First-principles data

r2SCANh predicts that orthorhombic ordered Cd₀.₂Hg₀.₈Se₀.₂Te₀.₈ in Imm2 (ε_biax = -3% in the (001) plane) has an energy relative to the unstrained structure of 8.135 meV per atom and a mean in-plane stress (negative in compression) of -1.312 GPa.

MS-PBEl predicts that tetragonal Sc₄ZrFe₅ in P4/mmm (remark: doubtful: it includes the strain energy of another functional's geometry) has a ΔE_f of 0.0 eV atom⁻¹.

SCAN predicts that cubic K₂TaBr₆ in Fm-3m has a N(E) within ~0.2 eV of E_F of 0.966 states/eV per atom.

PET-OMat-S (machine-learned potential) gives SrPdFeAs2 in F222 (+2.4% uniaxial strain along [001], other dimensions held) an energy relative to the unstrained structure of 1.603 meV per atom and a uniaxial stress σ (positive in tension) of 1.013 GPa.

HSE06 hybrid DFT gives orthorhombic Zn₂La₃YO₈ in Amm2 a calculated E_gap of 2.0 eV.

rev-vdW-DF2 gives tetragonal YBiS in P4/nmm a ΔE_f of -1.3 eV atom⁻¹.

PBEsol+DMFT gives Pd2NiSn in P4/mmm a largest local d moment surviving at long times in the paramagnet of 0.189 μ_B, an instantaneous d-shell moment (maximum over sites) of 0.990 μ_B and a mass enhancement factor of 1.789.

r2SCAN meta-GGA predicts that hexagonal ordered ZrIrIn₀.₅Al₀.₅ in P-6m2 has a ΔE_f of -0.7 eV atom⁻¹.

r2SCAN+D3(BJ) predicts that AlSe2 in P-3m1 has a density ρ of 4.965 g/cm³, a mean nearest-neighbor separation of 2.541 Å, an a of 3.732 Å, a unit cell dimension c of 5.128 Å and a closest interatomic contact involving aluminum of 2.541 Å.

DFT (PBEsol) gives rhombohedral RuCu₃Al₃ in R3m a N(E) within ~0.2 eV of E_F of 0.506 states/eV per atom.

DFT (PBEsol) gives ZrSiS in P4/nmm (-2% biaxial strain in the (110) plane) a lowest optical-branch frequency at the BZ center (negative for an imaginary mode) of 134.0 cm⁻¹.

r2SCAN meta-GGA gives Pb7Se3Te4 in R3m an a of 4.513 Å, a unit cell dimension c of 77.31 Å, a density ρ of 8.028 g/cm³ and a mean nearest-neighbor separation of 3.170 Å.

Experiment gives Cu3PSe4 (Pmn21) a volume of 20.39 Å³/atom (diffraction). OFR2 predicts that enargite-type Cu₃PSe₄ has a volume of 20 Å3/atom.

BEEF-vdW gives Ni2AgIn4 in R-3m a N(E) within ~0.2 eV of E_F of 0.500 states/eV per atom.

rVV10 gives triclinic C₄H₅NO₄Se in P-1 (+2.4% [010] uniaxial strain) a volume of 11 Å3/atom.

HSE06 hybrid DFT predicts that Li2BeSnSe4 in I-4 (at 1 GPa) has an a of 5.789 Å, a unit cell dimension c of 10.68 Å, a density ρ of 4.245 g/cm³, a mean nearest-neighbor separation of 2.339 Å, a minimum first-shell distance around Sn of 2.531 Å and a maximum first-shell bond length around tin of 2.531 Å.